Calculated properties

crystal; space group; case; experiment; functional; remark; result
Sr₂MnO₃; Immm; -; -; DFT (LDA); -; total magnetic moment per atom 0.54 μB per atom
Sc9Ni2Pd; Immm; -; -; DFT (r2SCAN); -; mean Pd–neighbor distance (8 nearest neighbors) 2.831 Å
Ta5Nb3Pt2; Amm2; -; -; hybrid DFT (HSE06); -; V/N 17.4 Å3/atom
scandium polonide (ScPo); P6₃/mmc; -; -; SCAN; -; average DOS within approximately ±0.2 eV of the Fermi level 0.802 states/eV per atom
Cs₅AgBr₄; I4/mmm; -; -; DFT (r2SCAN); -; "cell parameter a 5.203 Å; c-axis lattice parameter 36.84 Å; mass density 3.636 g/cc; mean NN distance 3.656 Å"
alpha-tin(II) sulfide; Pnma; -; thermal conductivity = 2.42 W/(m K) (single crystal, 300 K, light flash and DSC); PET-OMat-S (machine-learned potential); -; "Tr(κL)/3 at room temperature 1.643 W m⁻¹ K⁻¹; isotropic average of the lattice thermal conductivity tensor at room temperature in the absence of isotopic disorder 1.667 W m⁻¹ K⁻¹"
ordered PbSi₀.₅Ge₁.₅; P3m1; -; -; MS0; -; V/N 27.9 Å3/atom
LiAgGeO3; P212121; -; -; hybrid DFT (HSE06); -; highest Gamma-point phonon wavenumber of the calculated cell 832.6 1/cm
Rb3InH6; Fm-3m; -; -; PET-OMat-S (machine-learned potential); -; V/N 20.1 Å3/atom
Rb₂NaTiOF₅; I4mm; -; -; DFT (r2SCAN); -; "mass density 3.862 g/cc; mean NN distance 2.146 Å; cell parameter a 5.979 Å; c-axis lattice parameter 8.485 Å; mean Rb–neighbor distance (12 nearest neighbors) 3.000 Å"
27R-silicon carbide; -; +3% axial strain along [1-100] at fixed cross-section; -; MACE-MPA-0 (machine-learned potential); -; "energy difference ΔE with respect to the unstrained lattice 13.28 meV per atom; σ (uniaxial, tension positive) 13.26 GPa"
In3O4I; P4/mmm; -; -; DFT (LDA); -; heat of formation -1.47 eV per atom
MgB₂C₂; Pnnm; -; -; revTPSS; -; V/N 9.2 Å3/atom
Cs₂P₂S₅O; Imm2; -; -; DFT (r2SCAN); -; V/N 31.0 Å3/atom
rhombohedral barium bismuthate; -; (11-20) biaxial strain, ε = +0.75%; unstrained BaBiO3 (R-3): volume = 16.58 Å³/atom (diffraction); DFT-PBEsol; -; V/N 16.4 Å3/atom
ZnMg; R-3m; -; -; BEEF-vdW; -; ρ0λ along c 8.576 10⁻¹⁶ Ω m²
MoTa₂NbC₄; Pmmm; -; -; DFT-PBEsol; -; "mass density 11.55 g/cc; mean NN distance 2.201 Å; cell parameter a 3.119 Å; cell parameter along the b axis 4.423 Å; c-axis lattice parameter 6.242 Å; ⟨d⟩ from the Mo site to its 6 NNs 2.202 Å"
IrCuAl₂; Cmme; -; -; MS0; -; heat of formation -0.72 eV per atom
VNi2; I4/mmm; -; -; hybrid DFT (HSE06); -; "average DOS within approximately ±0.4 eV of the Fermi level 0.376 states/eV per atom; highest Gamma-point phonon wavenumber of the calculated cell 294.7 1/cm"
ordered K₀.₂₅Rb₀.₇₅BrF; Amm2; -; -; DFT (LDA); doubtful: it includes the strain energy of another functional's geometry; heat of formation -2.07 eV per atom
Mg₅Au; P4/mmm; lattice fixed to that of Mg₅Ni; -; optB88-vdW; -; computed Eg 0.00 eV
SrGaB₂O₆; R-3; (0001) biaxial strain, ε = -0.5%; -; DFT-PBEsol; -; "average DOS within approximately ±0.2 eV of the Fermi level 0.688 states/eV per atom; energy difference ΔE with respect to the unstrained lattice 0.280 meV per atom; ⟨σ∥⟩ (tension positive) -0.974 GPa"
LaHfAu₂Ga₂; P-6m2; -; -; DFT-PBEsol; -; heat of formation -0.70 eV per atom
TiSiC₂; P6₃mc; -; -; rMS-RPBEl; -; conduction-band effective mass 0.40 m0